r2SCAN+rVV10 predicts that IrICl₂ [Cmcm, No. 63] has a volume of 25.1 Å³/atom.
r2SCAN, from the elastic constants predicts that Na₂Sr₂PbO₅ [P-1, No. 2] has a polycrystalline longitudinal sound velocity of 5.01 km/s, a v_t (polycrystal) of 2.90 km/s and an elastic Debye temperature of 390 K.
DFT-r2SCAN predicts that BaPt₃P₄ [P6/mmm, No. 191] has a total magnetic moment per atom of 0.00 Bohr magnetons per atom.
r2SCAN+rVV10 predicts that TiSb₂O₆ [P3, No. 143] has an energy separation to the next band at the valence band maximum of 1.92 eV, a minimum interband spacing to the next-higher band over near-edge electron states of 0.72 eV and a minimum splitting between the top two valence bands near the VBM of 1.82 eV.
r2SCAN+rVV10 predicts that HCl [Cmc21] has a volume of 18.0 Å³/atom. When it is measured, the volume is 19.77 Å³/atom (diffraction).
DFT-r2SCAN predicts that Cs₂CN₂HCl [Pnma, No. 62] has an enthalpy of formation of -0.88 eV per atom.
DFT-PBEsol predicts that Sr₂CaCd₂ [I4/mmm, No. 139] has a mass per unit volume of 4.37 g/cm^3 and a DOS at the Fermi level of 0.73 per eV per atom.
r2SCAN+D4 predicts that CdGeP₂S₆ [R3, No. 146] has a total magnetic moment per atom of 0.00 Bohr magnetons per atom.
r2SCAN+rVV10 gives BaC [C2/m, No. 12] a volume of 33.9 Å³/atom.
DFT-PBEsol gives CaTaN₂ [Fd-3m, No. 227] a mass per unit volume of 8.78 g/cm^3 and a DOS at the Fermi level of 0.22 per eV per atom.
DD-r2SCANH with spin-orbit coupling predicts that BaMgMo₂O₈ [P-3m1, No. 164] has an energy by which the lowest direct gap exceeds the band gap with the DD-r2SCANH functional of 0.06 eV.
r2SCAN, from the optical spectrum gives Chevrel phase CdMo₆S₈ a plasma frequency of the Drude term of 1.75 eV.
DFT-HSE06 gives TlCuS [P4/nmm, No. 129] a calculated energy gap of 0.66 eV.
phonons alone in PBEsol, at 300 K gives LiCa₂In [Fm-3m, No. 225] a 300 K mean free path of conduction electrons of 8.0 nm.
DFT-r2SCAN predicts that NaPS₂ [C2/c, No. 15] has a total magnetic moment per atom of 0.00 Bohr magnetons per atom.
r2SCAN+rVV10 predicts that ScNiP [Pnma, No. 62] has a calculated energy gap of 0.00 eV.
DFT-r2SCAN gives Na₄LiIO₆ [C2/m, No. 12] (remark: without LO-TO splitting) an ω_max(Γ) of 677 cm-1.
DFT-r2SCAN predicts that IrAsTe [Pmn2₁, No. 31] (temperature: 300) has a r2SCAN BTE 4ph share of heat-carrying phonon scattering at room temperature of 3 % and a r2SCAN BTE mean free path Λ_50 at 50% thermal conductivity accumulation at room temperature of 116.5 nm.
DFT-r2SCAN predicts that RbTaB2O6 [Pmn21] (remark: without LO-TO splitting) has an ω_max(Γ) of 1529 cm-1.
DFT-HSE06 predicts that CaV₂O₆ [C2/m, No. 12] has a calculated min. direct gap of 4.44 eV.
DFT-r2SCAN gives NaAgAs₂S₄ [C2, No. 5] a mass per unit volume of 3.96 g/cm^3, an energy relative to competing phases of 33 meV atom⁻¹ and an E_coh of 3.10 eV per atom.
DFT-r2SCAN predicts that chalcopyrite CuAlS₂ has a calculated energy gap of 2.28 eV. When CuAlS2 (I-42d) is measured, the band gap is 3.49 eV (chalcopyrite).
r2SCAN with spin-orbit coupling predicts that SrAgPb [P-6m2, No. 187] has an average spin splitting at the Fermi level (r2SCAN) of 117 meV.
DFT-r2SCAN gives AcAu [Cmcm, No. 63] an enthalpy of formation of -0.90 eV per atom.
Boltzmann equation in PET-MAD, on a structure that the potential relaxed and DFT didn't gives Au₂ScInS₄ [C2/m, No. 12] (temperature: 300) a relative weight of the Wigner coherence term in κ_lat at room temperature (BTE with an ML interatomic potential) of 3 %, a four-phonon scattering fraction for heat-carrying phonons at room temperature (BTE, MLIP) of 11 % and a phonon mean free path at which the normalized cumulative κ_L reaches 0.5 (BTE with an MLFF, T = 300 K) of 54.0 nm.
DFT-r2SCAN gives In₂Te₂Se [Cc, No. 9] a volume of 35.3 Å³/atom.
DFT-r2SCAN gives CsSn2I4Cl [I4/mcm] an enthalpy of formation of -0.96 eV per atom.
DFT-r2SCAN gives Li₃La₃Sn₂S₈ [R3m, No. 160] a calculated min. direct gap of 1.64 eV.
DFT-PBEsol gives PtCuBe₄ [F-43m, No. 216] a logarithmic average phonon frequency ω_log of 30.5 meV and a λ_ep⟨(ħω)²⟩ of 631 meV².
r2SCAN+rVV10 gives 2D layered perovskite Cs₃Sb₂I₉ a largest principal effective mass of holes of 1.51 m_e, an energy separation to the next band at the valence band maximum of 0.73 eV, a minimum interband spacing to the next-higher band over near-edge electron states of 0.67 eV, a minimum splitting between the top two valence bands near the VBM of 0.49 eV, a splitting between the spin-up and spin-down conduction band minima of 0.00 eV and an energy separation between the VBM and the opposite-spin valence band edge of 0.00 eV.
DFT-r2SCAN gives AcCl₃ [P6₃/m, No. 176] a mass per unit volume of 4.71 g/cm^3, an energy relative to competing phases of -1463 meV atom⁻¹ and an E_coh of 4.74 eV per atom. In experiments on it, the density is 4.81 g/cm³.
DFT-r2SCAN gives AsPTe₂I₂ [P3m1, No. 156] an electron band mass of 0.59 m_e.